{"formula": "Ba₂B₆O₁₃H₄", "sg": "#4", "measured": "volume = 9.86 Å³/atom (296 K, diffraction)", "xc": "revPBE+D3", "volume per atom [Å³ per atom]": 10}
{"formula": "CuSiO3·H2O", "sg": "R-3", "measured": "band gap = 3.8 eV (rhombohedral dioptase, hexahydrate, powder, 300 K, UV-VIS reflectance)", "xc": "B3LYP", "calculated band gap Eg [eV]": 4.1}
{"formula": "A15 GaCr₃", "sg": "#223", "xc": "RPBE", "total magnetic moment per atom [Bohr magnetons per atom]": 0.0}
{"formula": "NaCl-type YbS", "measured": "zone-centre TO phonon = 199 cm⁻¹ (IR)", "xc": "revPBE+D3", "remark": "without LO-TO splitting", "highest optical phonon frequency at Γ [cm⁻¹]": 247}
{"formula": "marcasite-type OsSb₂", "xc": "HSE06+D3", "calculated minimum direct band gap [eV]": 1.49}
{"formula": "MnGeP₂ chalcopyrite", "xc": "revPBE+D3", "remark": "D3 may have made this false", "a [Å]": 5.445, "lattice constant c [Å]": 10.257}
{"formula": "rock-salt PbSe", "measured": "zone-centre TO phonon = 44 cm⁻¹ (300 K)", "xc": "r2SCANh", "remark": "without LO-TO splitting", "highest optical phonon frequency at Γ [cm⁻¹]": 22}
{"formula": "Ca4GdO(BO3)3", "sg": "Cm", "xc": "BLYP", "m_spin(Gd) [μB]": 6.78}
{"formula": "GdNi", "sg": "Cmcm", "measured": "a = 3.764, b = 10.329, c = 4.242 Å (diffraction, on the paper's own axes)", "xc": "r2SCAN0", "a [Å]": 3.657, "lattice parameter b [Å]": 10.279, "lattice constant c [Å]": 4.360}
{"formula": "rock-salt CeN", "xc": "HSEsol", "total magnetic moment per atom [Bohr magnetons per atom]": 0.5}
{"formula": "lorándite TlAsS₂", "xc": "B3LYP", "remark": "it relaxed far from the starting structure", "E_form [eV per atom]": -0.3}
{"formula": "pyrochlore Ti₂Yb₂O₇", "xc": "HSEsol", "isotropic shear modulus [GPa]": 120, "polycrystalline elastic modulus E [GPa]": 304, "Poisson's ratio of a randomly oriented polycrystal": 0.272, "c11 [GPa]": 397, "c12 [GPa]": 134, "c13 [GPa]": 134}
{"formula": "RbClO3", "sg": "R3m", "xc": "LDA", "remark": "the highest of several in any direction", "long-wavelength LO phonon frequency ωLO [cm⁻¹]": 1019}
{"formula": "WOCl₄", "sg": "#79", "xc": "r2SCANh", "remark": "without LO-TO splitting", "highest optical phonon frequency at Γ [cm⁻¹]": 865}
{"formula": "anatase TiO2", "sg": "I41/amd", "measured": "a = 3.78, c = 9.51 Å (anatase, single crystal)", "xc": "revPBE+D3", "a [Å]": 3.795, "lattice constant c [Å]": 9.502}
{"formula": "B19 TiPd", "sg": "Pmma", "xc": "vdW-DF3-opt2", "m_spin(Ti) [μB]": 0.00}